InSc<sub>3</sub>O<sub>6</sub> [Cm]; DFT-PBEsol (remark: doubtful); c-axis length: 6.762 Å; lattice parameter β (conventional cell): 106.8 deg
ScGaN<sub>2</sub> [P4/mmm], ε_[100] = -0.8%, uniaxial; DFT (r2SCAN); c-axis length: 4.419 Å; crystal density: 5.616 g/cm³; average nearest-neighbour interatomic distance: 2.185 Å; minimum distance from Ga to its nearest neighbors: 2.185 Å; longest center-to-vertex distance in the Ga coordination polyhedron: 2.210 Å; average Poisson strain: 0.163 %
Rb<sub>3</sub>NbO<sub>8</sub> [I-42m], biaxial ε<sub>∥</sub> = -1.5%, (100) plane; DFT (r2SCAN); c-axis length: 7.851 Å; crystal density: 4.034 g/cm³; average nearest-neighbour interatomic distance: 1.860 Å; minimum distance from O to its nearest neighbors: 1.496 Å; longest center-to-vertex distance in the O coordination polyhedron: 1.496 Å; vs experiment: unstrained Rb3NbO8 (I-42m): a = 7.061, c = 8.063 Å (single crystal, single-crystal X-ray diffraction)
MnSe [R-3m], -2% biaxial strain in the (11-20) plane; DFT-PBEsol; c-axis length: 8.958 Å; crystal density: 6.138 g/cm³; average nearest-neighbour interatomic distance: 2.595 Å; minimum distance from Mn to its nearest neighbors: 2.595 Å; longest center-to-vertex distance in the Mn coordination polyhedron: 2.643 Å; out-of-plane strain normal to (11-20): 1.639 %; vs experiment: unstrained MnSe (cubic, Fm-3m): density = 5.59 g/cm³ (288 K)
Ti<sub>4</sub>ZnGeC<sub>2</sub> [P-6m2], biaxial ε<sub>∥</sub> = +2%, (10-10) plane; DFT-PBE; c-axis length: 13.62 Å; crystal density: 5.210 g/cm³; average nearest-neighbour interatomic distance: 2.296 Å; minimum distance from C to its nearest neighbors: 2.100 Å; longest center-to-vertex distance in the C coordination polyhedron: 2.141 Å; out-of-plane strain normal to (10-10): -0.930 %
Mo<sub>4</sub>FeCoB<sub>4</sub> [P4/m], biaxial ε<sub>∥</sub> = -1%, (110) plane; DFT-PBE; c-axis length: 3.151 Å; crystal density: 8.742 g/cm³; average nearest-neighbour interatomic distance: 2.112 Å; minimum distance from Co to its nearest neighbors: 2.271 Å; longest center-to-vertex distance in the Co coordination polyhedron: 2.299 Å; out-of-plane strain normal to (110): 0.743 %
T2-V<sub>5</sub>B<sub>2</sub>Si, ε_[100] = +2.4%, uniaxial; DFT (r2SCAN); c-axis length: 10.65 Å; crystal density: 5.612 g/cm³; average nearest-neighbour interatomic distance: 2.178 Å; minimum distance from Si to its nearest neighbors: 2.460 Å; longest center-to-vertex distance in the Si coordination polyhedron: 2.662 Å; average Poisson strain: -0.441 %; vs experiment: unstrained V5B2Si (T2, I4/mcm): a = 5.81, c = 10.79 Å (X-ray powder diffraction)
β-Fe<sub>2</sub>PO<sub>5</sub>, ε_[110] = -1%, uniaxial; DFT (r2SCAN); c-axis length: 12.53 Å; crystal density: 4.164 g/cm³; average nearest-neighbour interatomic distance: 1.722 Å; minimum distance from Fe to its nearest neighbors: 2.042 Å; longest center-to-vertex distance in the Fe coordination polyhedron: 2.068 Å; average Poisson strain: 0.356 %; vs experiment: unstrained Fe2PO5 (I41/amd): a = 5.342, c = 12.485 Å (17 K, diffraction); unstrained Fe2PO5 (Pnma): density = 4.18 g/cm³ (single crystal, direct density measurement)
Mo<sub>3</sub>InTe<sub>3</sub> [P6<sub>3</sub>/m], biaxial ε<sub>∥</sub> = -0.5%, (11-20) plane; DFT-PBEsol; c-axis length: 4.540 Å; crystal density: 7.636 g/cm³; average nearest-neighbour interatomic distance: 2.826 Å; minimum distance from Te to its nearest neighbors: 2.801 Å; longest center-to-vertex distance in the Te coordination polyhedron: 2.848 Å; out-of-plane strain normal to (11-20): 0.515 %; vs experiment: unstrained Mo3InTe3 (P63/m): c = 4.581 Å
Li<sub>2</sub>MnCoAs<sub>2</sub> [P-4m2], ε_[100] = +1.6%, uniaxial; DFT-PBE (remark: doubtful); c-axis length: 6.198 Å; crystal density: 5.059 g/cm³; average nearest-neighbour interatomic distance: 2.488 Å; minimum distance from Li to its nearest neighbors: 2.680 Å; longest center-to-vertex distance in the Li coordination polyhedron: 2.845 Å; average Poisson strain: -0.330 %
defect chalcopyrite HgAl<sub>2</sub>Se<sub>4</sub> [I-4], biaxial ε<sub>∥</sub> = +3%, (110) plane; DFT-PBEsol; c-axis length: 11.11 Å; crystal density: 5.123 g/cm³; average nearest-neighbour interatomic distance: 2.454 Å; minimum distance from Se to its nearest neighbors: 2.413 Å; longest center-to-vertex distance in the Se coordination polyhedron: 2.689 Å; out-of-plane strain normal to (110): -1.762 %; vs experiment: HgAl2Se4 (spinel, Fd-3m): density = 6.06 g/cm³ (metastable high-pressure phase, X-ray density); unstrained HgAl2Se4 (I-4): c = 10.72 Å
Ti<sub>3</sub>MoS<sub>8</sub> [P-6m2], ε_[11-20] = +1.6%, uniaxial; PBE+D3(BJ); c-axis length: 23.44 Å; crystal density: 3.783 g/cm³; average nearest-neighbour interatomic distance: 2.413 Å; minimum distance from S to its nearest neighbors: 2.409 Å; longest center-to-vertex distance in the S coordination polyhedron: 2.432 Å; average Poisson strain: -0.375 %
MgZnO<sub>2</sub> [P-4m2], biaxial ε<sub>∥</sub> = -1.2%, (100) plane; DFT-PBE; c-axis length: 4.496 Å; crystal density: 4.175 g/cm³; average nearest-neighbour interatomic distance: 1.981 Å; minimum distance from Zn to its nearest neighbors: 2.001 Å; longest center-to-vertex distance in the Zn coordination polyhedron: 2.004 Å; out-of-plane strain normal to (100): 1.022 %
CdIn2Se4 [P-42m], -1.2% uniaxial strain along [100]; DFT-PBEsol; c-axis length: 5.942 Å; crystal density: 5.532 g/cm³; average nearest-neighbour interatomic distance: 2.611 Å; minimum distance from Cd to its nearest neighbors: 2.639 Å; longest center-to-vertex distance in the Cd coordination polyhedron: 2.639 Å; average Poisson strain: 0.486 %; vs experiment: unstrained CdIn2Se4 (tetragonal pseudocubic, P-42m): density = 5.54 g/cm³; unstrained CdIn2Se4 (α, P-42m): a = 5.81, c = 5.81 Å (300 K)
Al<sub>3</sub>B<sub>2</sub>P<sub>2</sub>As<sub>3</sub> [R3m], biaxial ε<sub>∥</sub> = -3%, (11-20) plane; DFT-PBE; c-axis length: 45.17 Å; crystal density: 3.611 g/cm³; average nearest-neighbour interatomic distance: 2.156 Å; minimum distance from As to its nearest neighbors: 2.054 Å; longest center-to-vertex distance in the As coordination polyhedron: 2.422 Å; out-of-plane strain normal to (11-20): 1.930 %
W₃ReSe₈ [P-6m2, no. 187], +0.8% uniaxial strain along [11-20]; PBE+D3(BJ); c-axis length: 25.42 Å; crystal density: 9.564 g/cm³; average nearest-neighbour interatomic distance: 2.529 Å; minimum distance from Se to its nearest neighbors: 2.519 Å; longest center-to-vertex distance in the Se coordination polyhedron: 2.538 Å; average Poisson strain: -0.142 %
Mn<sub>2</sub>AuIn [P4/mmm]; DFT-PBEsol (remark: doubtful); c-axis length: 5.795 Å
WMoO<sub>6</sub> [P4cc], biaxial ε<sub>∥</sub> = -1.5%, (100) plane; DFT-PBEsol; c-axis length: 7.854 Å; crystal density: 5.944 g/cm³; average nearest-neighbour interatomic distance: 1.812 Å; longest center-to-vertex distance in the W coordination polyhedron: 1.899 Å; out-of-plane strain normal to (100): 0.386 %
CaNiGeH [P4/nmm], biaxial ε<sub>∥</sub> = -1%, (100) plane; DFT-PBEsol; c-axis length: 7.486 Å; crystal density: 4.933 g/cm³; average nearest-neighbour interatomic distance: 2.291 Å; minimum distance from H to its nearest neighbors: 2.265 Å; longest center-to-vertex distance in the H coordination polyhedron: 2.277 Å; out-of-plane strain normal to (100): 0.495 %; vs experiment: unstrained CaNiGeH (P4/nmm): a = 3.999, c = 7.76 Å (powder diffraction)
rhombohedral KAsF<sub>6</sub>, ε_[11-20] = -3%, uniaxial; DFT-PBE; c-axis length: 7.430 Å; crystal density: 3.077 g/cm³; average nearest-neighbour interatomic distance: 1.912 Å; minimum distance from F to its nearest neighbors: 1.774 Å; longest center-to-vertex distance in the F coordination polyhedron: 1.776 Å; average Poisson strain: 1.459 %; vs experiment: unstrained KAsF6 (R-3): a = 7.348, c = 7.274 Å (291 K, diffraction)
PbTiCl<sub>6</sub> [R3]; rev-vdW-DF2 (remark: doubtful); c-axis length: 16.49 Å
C11b WSi<sub>2</sub>, ε_[100] = -1.5%, uniaxial; DFT-PBE; c-axis length: 7.885 Å; crystal density: 9.804 g/cm³; average nearest-neighbour interatomic distance: 2.615 Å; minimum distance from Si to its nearest neighbors: 2.613 Å; longest center-to-vertex distance in the Si coordination polyhedron: 2.636 Å; average Poisson strain: 0.293 %; vs experiment: unstrained WSi2 (C11, tetragonal, I4/mmm): a = 3.211, c = 7.829 Å; unstrained WSi2 (tetragonal, I4/mmm): density = 9.87 g/cm³ (theoretical density)
MnS [P6<sub>3</sub>/mmc], ε_[11-20] = -1.6%, uniaxial; DFT-PBE; c-axis length: 5.939 Å; crystal density: 4.544 g/cm³; average nearest-neighbour interatomic distance: 2.508 Å; minimum distance from S to its nearest neighbors: 2.508 Å; longest center-to-vertex distance in the S coordination polyhedron: 2.529 Å; vs experiment: unstrained MnS (α, green, cubic, Fm-3m): density = 4.06 g/cm³
ZnGeN2 [R-3m]; DFT-PBE (remark: doubtful); c-axis length: 15.28 Å
AlBP<sub>2</sub> [P-6m2]; PBE+D3(BJ) (remark: doubtful); c-axis length: 6.785 Å
Fe<sub>2</sub>Ni [P-3m1], biaxial ε<sub>∥</sub> = +0.75%, (10-10) plane; DFT-PBEsol; c-axis length: 2.435 Å; crystal density: 8.536 g/cm³; average nearest-neighbour interatomic distance: 2.410 Å; minimum distance from Ni to its nearest neighbors: 2.433 Å; longest center-to-vertex distance in the Ni coordination polyhedron: 2.445 Å; out-of-plane strain normal to (10-10): -0.624 %
Fe<sub>3</sub>SeTe<sub>2</sub> [P4mm], ε_[100] = +3%, uniaxial; PBE+D3(BJ); c-axis length: 18.12 Å; crystal density: 7.152 g/cm³; average nearest-neighbour interatomic distance: 2.471 Å; minimum distance from Te to its nearest neighbors: 2.552 Å; longest center-to-vertex distance in the Te coordination polyhedron: 2.583 Å; average Poisson strain: -1.166 %
ZrNbN<sub>2</sub> [P-6m2], ε_[11-20] = +3.6%, uniaxial; DFT-PBE; c-axis length: 5.538 Å; crystal density: 7.603 g/cm³; average nearest-neighbour interatomic distance: 2.219 Å; minimum distance from Zr to its nearest neighbors: 2.278 Å; longest center-to-vertex distance in the Zr coordination polyhedron: 2.315 Å; average Poisson strain: -0.817 %
Mg2AsI [P3m1], -2.25% biaxial strain in the (10-10) plane; DFT-PBEsol; c-axis length: 7.019 Å; crystal density: 4.074 g/cm³; average nearest-neighbour interatomic distance: 2.656 Å; minimum distance from I to its nearest neighbors: 2.777 Å; longest center-to-vertex distance in the I coordination polyhedron: 3.064 Å; out-of-plane strain normal to (10-10): 1.310 %
In<sub>4</sub>PAs<sub>3</sub> [R3m], ε_[11-20] = +2.4%, uniaxial; DFT (r2SCAN); c-axis length: 41.79 Å; crystal density: 5.285 g/cm³; average nearest-neighbour interatomic distance: 2.612 Å; minimum distance from P to its nearest neighbors: 2.564 Å; longest center-to-vertex distance in the P coordination polyhedron: 2.620 Å; average Poisson strain: -0.660 %
Fe<sub>5</sub>CoTe<sub>6</sub> [P-3m1]; DFT-PBE (remark: doubtful); c-axis length: 15.24 Å
Ir2ZnSi2 [P-3m1], +0.5% biaxial strain in the (0001) plane; DFT-PBE (remark: doubtful); c-axis length: 5.397 Å